{"compound": "orthorhombic Ti3C", "space_group": "Cmcm", "method": "DFT-PBEsol", "reflectance at 589 nm [%]": 50.07, "589 nm refractive index": 3.350, "k (589 nm)": 2.813, "193 nm refractive index": 1.426, "k (193 nm)": 2.056}
{"compound": "beta-GaS", "space_group": "P63/mmc", "system": "-1.5% uniaxial strain along [11-20]", "experimental value": "unstrained GaS (beta polytype, hexagonal, P63/mmc): band gap 2.53 eV (300 K, photomodulated reflectance)", "method": "r2SCAN+D3(BJ)", "calculated bandgap energy [eV]": 2.0}
{"compound": "trigonal Pb3Cd3SSe5", "space_group": "P3m1", "method": "DFT (LDA)", "remark": "doubtful: the gap is so narrow that the bands may be inverted", "CBM effective mass [mₑ]": 0.18}
{"compound": "hexagonal CoNi5", "space_group": "P-62m", "system": "-2% biaxial strain in the (0001) plane", "method": "PBEsol+SOC", "calculated bandgap energy [eV]": 0.0}
{"compound": "orthorhombic In4Sb3Se", "space_group": "Cmmm", "method": "MACE-MPA-0 (machine-learned potential)", "E_form [eV atom⁻¹]": -0.1}
{"compound": "MnRhNiGa", "space_group": "Pmmm", "method": "DFT (LDA)", "total magnetic moment per atom [μB/atom]": 1.1}
{"compound": "cubic LaPt4Ag", "space_group": "F-43m", "method": "PET-OMat-S (machine-learned potential)", "atomic volume [A^3/atom]": 19}
{"compound": "cubic Cs2SiH6", "space_group": "Fm-3m", "system": "+2% uniaxial strain along [001], other dimensions held", "method": "GAM", "calculated direct band gap [eV]": 2.364}